First-principles data

At the DFT-LDA level, orthorhombic CdSnSTe [Amm2] shows a density of electronic states g(E) within roughly 0.2 eV on either side of the Fermi level of 0.186 states/eV per atom and a mean Fermi velocity ⟨vF⟩ of 5.501 10⁵ m/s.
According to GGA-PBE, PtCo2Si6 [Immm] has a density of electronic states g(E) within roughly 0.2 eV on either side of the Fermi level of 0.297 states/eV per atom.
According to r²SCAN, hcp Rh (remark: doubtful) has a density of electronic states g(E) within roughly 0.2 eV on either side of the Fermi level of 1.598 states/eV per atom.
At the LAK level, tetragonal FePtPd₆ [P4/mmm] (in the FePtNi₆ lattice) shows a density of electronic states g(E) within roughly 0.2 eV on either side of the Fermi level of 0.634 states/eV per atom, a degree of spin polarisation around EF of -39.09 % and a largest on-site spin moment of 3.232 Bohr magnetons.
According to GGA-PBEsol, InSnO3Br [Pmmm] (+0.8% biaxial strain in the (001) plane) (remark: doubtful) has a density of electronic states g(E) within roughly 0.2 eV on either side of the Fermi level of 0.127 states/eV per atom.
At the TPSS level, C15 ZrV2 [Fd-3m] shows a density of electronic states g(E) within roughly 0.2 eV on either side of the Fermi level of 1.945 states/eV per atom.
At the GGA-PBE level, cubic Nb₆AlSb [Pm-3] shows a density of electronic states g(E) within roughly 0.2 eV on either side of the Fermi level of 1.347 states/eV per atom.
According to GGA-PBE, α-W has a density of electronic states g(E) within roughly 0.2 eV on either side of the Fermi level of 0.452 states/eV per atom, a mean Fermi velocity ⟨vF⟩ of 7.936 10⁵ m/s, a VRH shear modulus G of 147.7 GPa, a Hill-averaged Young's modulus of 381.5 GPa, a stiffness matrix element C11 of 512.1 GPa and a stiffness matrix element C12 of 202.2 GPa. In experiments on it, the shear modulus is 150 GPa (approximate), the Young's modulus is 415 GPa (bcc), the C11 is 501 GPa (bcc, single crystal, 298 K) and the C12 is 204.4 GPa (single crystal, 300 K).